First-principles data

Calculations on wurtzite AlN with Sc on 27.1% of the cation sites ((0001) film at 0% biaxial strain, one quasi-random Al35Sc13N48 cell) with r²SCAN (remark: not checked against measurements) yield an a lattice parameter of 3.231 Å and a c-axis lattice constant of 5.020 Å. Calculations on Pca2₁ Hf0.5Zr0.5O2 with 6.25% Ce on the cation sites ((001) thin film under +3% biaxial strain, one quasirandom Hf15Zr15Ce2O64 supercell) with r²SCAN (remark: not checked against measurements) yield an a lattice parameter of 5.445 Å, a b of 5.231 Å and a c-axis lattice constant of 5.032 Å. Calculations on Gd-substituted Al0.83Sc0.17N in the zinc blende structure, with a Gd cation site fraction of 16.7% (zero pressure, one Al32Sc8Gd8N48 SQS) with LDA (remark: not checked against measurements) yield an a lattice parameter of 4.566 Å. Calculations on polar orthorhombic (Pca21) ZrO2 with Y on 3.12% of the cation sites and F on 1.56% of the anion sites (stress-free, one quasi-random Zr31YO63F cell) with r2SCAN+rVV10 (remark: not checked against measurements) yield an a lattice parameter of 5.278 Å, a b of 5.070 Å and a c-axis lattice constant of 5.095 Å. With r2SCAN+rVV10, we obtain for lanthanum-doped AlN, hexagonal BN-like polymorph with planarity enforced, 8.33% cation-site doping (on a wurtzite-phase (0001) template at 0% epitaxial strain, single quasirandom Al44La4N48 supercell) (remark: not checked against measurements) an a lattice parameter of 3.179 Å and a c-axis lattice constant of 4.756 Å. In the lab, NbPd3 (I4/mmm) shows a = 3.87, c = 7.96 Å (diffraction). With r²SCAN, we obtain for D022 NbPd3 (No. 139) a unit-cell parameter a of 3.9014 Å and a c lattice constant of 8.0256 Å. With r²SCAN, we obtain for rock-salt ZnO with 4.17% In substitution and 2.08% compensating cation vacancies (both per cation site) (zero pressure, one Zn45In2O48 SQS) (remark: not checked against measurements) an a lattice parameter of 4.282 Å. With r2SCAN+rVV10, we obtain for a rutile TiO2 supercell (8 formula units) with 1 Al and 1 Ta substituting for Ti atoms (most stable configuration found, (110)-oriented film coherently strained on IrO2, Cm symmetry, ideal rutile axes with a ≤ b) (remark: not checked against measurements; for one orientation of the dopants) a unit cell parameter a of 4.491 Å, a lattice constant b of 4.491 Å, a c lattice parameter of 3.161 Å, a volume per formula unit of 31.87 Å^3 and a largest deviation of α, β or γ from 90° of 0.1 degrees. With r2SCAN+rVV10, we obtain for Nd-doped rutile TiO2 with 2 Nd replacing Ti and 1 O vacancy per 12 formula units (lowest-energy configuration found, relaxed to zero stress, space group P1, parent rutile axes with a ≤ b) (remark: not checked against measurements; the rutile cell is partly reconstructed; the rutile cell can't hold a distortion that may lower it) a unit cell parameter a of 4.528 Å, a lattice constant b of 4.653 Å, a c lattice parameter of 3.152 Å, a volume per formula unit of 33.04 Å^3 and a largest deviation of α, β or γ from 90° of 4.1 degrees. In experiments on Ir2P (Fm-3m), a = 5.54 Å (cubic). Calculations on Ir2P (diiridium phosphide) (No. 225) with GGA-PBEsol (remark: the lattice has imaginary phonons at 295 K in one or more functionals) yield a unit-cell parameter a of 5.5332 Å. With HSE, we obtain for wurtzite-type Al0.75Sc0.25N containing 4.17 at.% substitutional arsenic on an anion basis (zero pressure, one Al36Sc12N46As2 SQS) (remark: not checked against measurements) an a lattice parameter of 3.257 Å and a c-axis lattice constant of 5.041 Å. Calculations on polar orthorhombic (Pca21) ZrO2 with Si on 3.12% of the cation sites and uncompensated vacancies on 1.56% of the O sites (stress-free, one quasi-random Zr31SiO63 cell) with LDA (remark: not checked against measurements) yield an a lattice parameter of 5.210 Å, a b of 5.001 Å and a c-axis lattice constant of 5.000 Å.